Formula  Space group  Case  Functional  Remark  Volume [Å³ per atom]  observed
CoPtNi2N  P4/mmm, tetragonal  -  r2SCAN  not the ground state; doubtful: the cell isn't fully relaxed  10.9  -
MnTe  F-43m  -  TM  not the ground state  31.0  MnTe (P63/mmc): volume = 24.89 Å³/atom (diffraction)
ordered Zn0.5Cd0.5S0.25Se0.5Te0.25  Cm, monoclinic  -  PBEsol  -  25.4  -
chalcopyrite MgSiAs2  -  -  PBEsol  -  23.3  -
ScAl2  P63/mmc, hexagonal  -  PET-OMat-S (machine-learned potential)  -  18.2  -
MgY3N  Pm-3m  +3% biaxial strain in the (001) plane  HSE06  -  24.0  -
Na2MgZrSe4  P2/m, monoclinic  -0.5% (010) biaxial strain  MACE-MPA-0 (machine-learned potential)  -  23.5  -
BaIr  R-3m  -  AM05  doubtful  36.8  -